Simulation summary

With WC, we obtain for wurtzite InSb (P6_3mc) (remark: without LO-TO splitting) a highest zone-center phonon frequency of 181 cm-1. Experiment gives InSb (zinc blende, F-43m) a highest zone-centre phonon of 180 cm⁻¹ (Raman spectroscopy). With LDA, we obtain for cubic CaTiO3 (Pm-3m) a volume of 11.1 Å³/atom. In the lab, CaTiO3 (Pnma) shows a volume of 11.17 Å³/atom (diffraction). Calculations on hcp Zn (P63/mmc) (at 15 GPa) with PBEsol yield a density of states within about 0.2 eV of the Fermi level of 0.180 states/eV per atom, a mean Fermi velocity of 12.26 10⁵ m/s and a melting point of 1150 K. As measured, Zn (hexagonal, P63/mmc) at ambient pressure has a melting point of 419 °C, or 692 K. With r²SCAN, we obtain for wurtzite AlN a longitudinal speed of sound in a polycrystal of 10.92 km/s, a transverse speed of sound in a polycrystal of 6.390 km/s and an elastic Debye temperature of 966.9 K. As measured, it has a longitudinal speed of sound of 11354 m/s (wurtzite), a transverse speed of sound of 6.27 km/s (typical polycrystalline ceramic, density 3.23 g/cm3) and a Debye temperature of 1150 K (298 K). With MACE-MPA-0 (machine-learned potential), we obtain for fluorite TiO2 (Fm-3m) an energy relative to the rutile structure of 246.1 meV/atom. With r²SCAN, we obtain for LuSiGeTaO8 (I-4m2) a formation energy of -2.92 eV/atom. Calculations on LaMn2Ge2 (I4/mmm) (spins ferromagnetic) with r²SCAN yield a net magnetic moment of 1.31 μB/atom. In experiments on LaMn2Ge2 (I4/mmm), the saturation moment per atom is 0.62 μB (single crystal, 0 K, magnetization). Calculations on a 2D sheet of HfSSe with PBE yield an ionization energy of 5.80 eV.